Simulation summary

Formula & Symmetry & Case & Theory & Remark & Result & experimental value \\
\hline
α-Mg$_{3}$Bi$_{2}$ & No. 164 & - & PBEsol & - & stiffness matrix element C33 71.3 GPa; stiffness matrix element C44 15.5 GPa; stiffness matrix element C66 14.8 GPa & - \\
tetragonal EuIrGe$_{3}$ & No. 107 & - & LDA & - & bulk modulus K 112 GPa & bulk modulus = 100 GPa (powder, 295 K, synchrotron XRD to 38 GPa in neon) \\
C40 VSi2 & P6422 & - & OFR2 & - & longitudinal sound speed c$_{l}$ 9.11 km/s; v$_{T}$ 5.74 km/s; Debye temperature θ$_{D}$ 811 K & longitudinal speed of sound = 8.76 km/s (by ultrasonic measurement), transverse speed of sound = 5.54 km/s (by ultrasonic measurement), Debye temperature = 560 K (calorimetric) \\
tetragonal LaOCl & P4/nmm & - & HSE06 & - & atomic volume 19.5 Å³/atom & volume = 19.46 Å³/atom (diffraction) \\
rocksalt ZrC & No. 225 & - & rVV10 & - & atomic volume 13.3 Å³/atom & volume = 12.98 Å³/atom (298 K, diffraction) \\
bcc Na & - & - & LDA & - & isotropic modulus of rigidity 3.18 GPa; orientation-averaged Young's modulus 8.54 GPa; Poisson coefficient ν in the isotropic approximation 0.345; stiffness matrix element C11 10.3 GPa; stiffness matrix element C12 8.7 GPa; stiffness matrix element C13 8.7 GPa & shear modulus = 2.53 GPa, Young's modulus = 6.8 GPa (bcc, 298 K), Poisson's ratio = 0.315, C11 = 7.32 GPa (single crystal, 298 K), C12 = 6.2 GPa (single crystal, 298 K, adiabatic) \\
Tl3AsSe3 & R3m & - & HSEsol & - & unit cell dimension a 9.882 Å; c 7.045 Å & a = 9.87, c = 7.094 Å (single crystal) \\
cristobalite-type BPO$_{4}$ & - & - & B3LYP & - & heat of formation -2.46 eV per atom & - \\
orthorhombic Cd$_{2}$SiO$_{4}$ & No. 70 & - & r2SCAN+D3 & - & heat of formation -2.10 eV per atom & - \\
1T-ZrSe$_{2}$ & - & cell and ions relaxed in r2SCAN+rVV10 & B3LYP & it relaxed far from the starting structure & calculated minimum vertical gap between the valence and conduction bands 2.16 eV & smallest direct gap = 1.61 eV \\
hexagonal K$_{3}$SmGa$_{3}$B$_{12}$S$_{12}$I & No. 182 & r2SCAN-optimized structure & DD-r2SCANH & 4f levels left out & calculated E$_{g}$ 4.31 eV & optical gap = 2.35 eV (diffuse reflectance) \\
LiFePO4 & Pnma & - & r2SCAN+U & - & calculated E$_{g}$ 3.43 eV & - \\
powellite (CaMoO$_{4}$) & - & r2SCAN-optimized structure & G0W0@HSE06 & - & calculated minimum vertical gap between the valence and conduction bands 6.07 eV & band gap = 3.79 eV (tetragonal scheelite, powder, UV-vis diffuse reflectance) \\
Pb4FeSb6S14 & P21/c & - & HSE06+D3 & D3 may have made this false & unit cell dimension a 3.960 Å; b 18.779 Å; c 15.397 Å; unit cell parameter beta 91.50 degrees & - \\
tetragonal MnPt & No. 123 & - & vdW-DF2 & in its own antiferromagnetic order & net magnetic moment μ 0.00 μ_B/atom & - \\
monoclinic NbS$_{2}$Cl$_{2}$ & No. 12 & - & PBEsol & - & unit cell dimension a 6.208 Å; b 11.026 Å; c 7.080 Å; unit cell parameter beta 109.36 degrees & a = 6.278, b = 11.091, c = 6.693 Å (crystal structure determination, on the paper's own axes) \\